Calculations on orthorhombic PbMgSSe [Pmm2] with r2SCAN yield an average electron effective mass of 0.44 m0.

Calculations on trigonal Ba2HfZrSe6 [P-3m1] with SevenNet-l3i5 (machine-learned potential) yield a formation energy from the elements of -1.62 eV per atom.

Calculations on Al2B2N3As [R3m] (at 1 GPa) with PBE+D3(BJ) yield a computed electronic band gap of 0.00 eV.

With PBE, we obtain for cubic CaPt [P2_13] (remark: doubtful: it includes the strain energy of another functional's geometry) a formation energy from the elements of -0.64 eV per atom.

Calculations on tetragonal TiNbCu4Al2 [P4/mmm] with PET-OMat-S (machine-learned potential) yield a Hill shear modulus of 47.37 GPa, an E_Hill of 127.8 GPa, an elastic tensor component C11 of 229.2 GPa, an elastic tensor component C12 of 64.48 GPa, an elastic tensor component C13 of 128.5 GPa and an elastic tensor component C33 of 168.9 GPa.

Calculations on hexagonal Ti3Al3C5 [P6_3/mmc] with r2SCAN yield a lattice parameter a of 3.213 Å, a cell length c of 26.20 Å, a density of 4.035 g/cm³ and a ⟨d_NN⟩ of 2.052 Å.

With PBEsol, we obtain for orthorhombic PtCo2Si6 [Immm] a density of 6.562 g/cm³, a ⟨d_NN⟩ of 2.324 Å, a lattice parameter a of 3.813 Å, a unit-cell parameter b of 5.593 Å, a cell length c of 11.43 Å and an average nearest-neighbor distance at the 8-coordinate Pt site of 2.472 Å.

Calculations on Al2GaBAs4 [P-42m] with PBEsol yield a cell volume per atom of 20.3 Å3/atom.

With PBEsol, we obtain for orthorhombic CoAg2Cu [Pmm2] (biaxially strained by -1.5% in the (001) plane) a magnetic moment of 0.40 Bohr magnetons per atom.

Calculations on trigonal Hf2MoN3 [P-3m1] with r2SCAN yield a cell volume per atom of 11.1 Å3/atom.

With PBEsol, we obtain for tetragonal TiW4Ru5 [P4/mmm] a mean density of states in a window of roughly ±0.2 eV centred on E_F of 0.830 states/eV per atom.

With rev-vdW-DF2, we obtain for trigonal Ge2As2Te5 [P-3m1] (under an applied pressure of 2 GPa) a change in cell volume of -3.923 %.

With SevenNet-0 (machine-learned potential), we obtain for cubic MnTe2 (manganese ditelluride) [Pa-3] a cell volume per atom of 26.0 Å3/atom.

Calculations on thortveitite-type In2Ge2O7 [C2/m] (at 12 GPa) with PET-OMat-S (machine-learned potential) yield a cell volume per atom of 12.4 Å3/atom. Experiment gives In2Ge2O7 (C2/m) at ambient pressure a volume of 12.54 Å³/atom (diffraction).

Calculations on trigonal Ti4In2CO [P-3m1] with PBE yield a density of states at the Fermi level of 0.545 states/eV per atom.

Calculations on rhombohedral Ta5C2N3 [R-3m] with PBE yield a formation energy from the elements of -0.80 eV per atom.